We ran r2SCAN on manganese-site iron in a sheet of Mn<sub>2</sub>NiO<sub>8</sub> (1 in 6) (remark: doubtful) and found that its WF is 7.66 eV. When the (100) surface of CaMgCu in P4/nmm (12.7 Å film) is calculated with SG4, the density of states within about 0.2 eV of the Fermi energy is 0.609 states/eV per atom. When La<sub>3</sub>YGa<sub>4</sub> in P4/mmm is calculated with r2SCAN, the a is 3.710 angstrom and the unit cell dimension c is 14.96 angstrom. We ran r2SCAN on the (010) surface of In<sub>5</sub>NP<sub>3</sub>As in Cm (8.1 Å film) and found that its IP is 5.44 eV. We ran r2SCAN on copper-site zinc (4-fold site) in SrCu<sub>7</sub>O<sub>12</sub> in Im-3 (1 in 14) and found that its ΔE<sub>sub</sub> is -0.80 eV. When the (100) surface of Li2EuGeS4 in I-42m (6.5 Å film) is calculated with r2SCAN, the IP is 4.54 eV. When aluminum-site indium in CuZn<sub>2</sub>AlTe<sub>4</sub> in I-42m (1 in 5) is calculated with B3LYP, the calculated largest energy gap near the Fermi level is 2.098 eV and the calculated E<sub>gap</sub> (HOMO-LUMO) is 2.098 eV. We ran HSE06 on Al_Si in orthorhombic GaCuSiO4 in I212121, orthorhombic (1-in-4 replacement) (remark: doubtful: the k-mesh, or the interpolation on it, may be too coarse) and found that its calculated E<sub>gap</sub> (HOMO-LUMO) is 0.097 eV. When Zr<sub>3</sub>In in P6<sub>3</sub>/mmc is calculated with SOGGA11, the density of states within about 0.4 eV of the Fermi energy is 0.965 states/eV per atom. We ran MACE-MPA-0 (machine-learned potential) on the (100) surface of Y<sub>5</sub>SiSe<sub>4</sub> in I4/m (18.1 Å film) and found that its specific surface energy is 0.86 J/m2. We ran PBEsol on MoP in Pnma and found that its bulk modulus K is 222 GPa. In experiments on MoP (WC-type hexagonal, P-6m2), the bulk modulus is 213 GPa (powder, 300 K, high-pressure synchrotron XRD). When scandium-site zirconium (next to 3 Al, 4 Cu, 1 Ir and 6 Sc) in Sc<sub>4</sub>IrCu<sub>2</sub>Al in R-3m (1 in 16) is calculated with r2SCAN, the density of states within about 0.4 eV of the Fermi energy is 0.575 states/eV per atom. We ran r2SCAN on a neutral lithium interstitial in Sc<sub>3</sub>Ga<sub>3</sub>Al<sub>2</sub>N<sub>8</sub> in P-4 (32-atom cell) and found that its calculated largest energy gap near the Fermi level is 3.227 eV and its calculated E<sub>gap</sub> (HOMO-LUMO) is 0.000 eV. We ran LDA on antimony-site tin (site 6 of 6) in InAl<sub>5</sub>Sb<sub>6</sub> in Pm (1 in 12) and found that its ΔE<sub>sub</sub> is 1.08 eV. We ran PBEsol on the (001) surface of AuSnSb in P2<sub>1</sub>3 (6.6 Å film) (remark: doubtful: the cells may differ in a second way, such as a distortion that only some of them made, so their differences needn't come from the stated change) and found that its specific surface energy is 0.60 J/m2. We ran PBEsol on the (010) surface of LaNbO4 in Cmc21 (14.6 Å film) and found that its specific surface energy is 0.70 J/m2.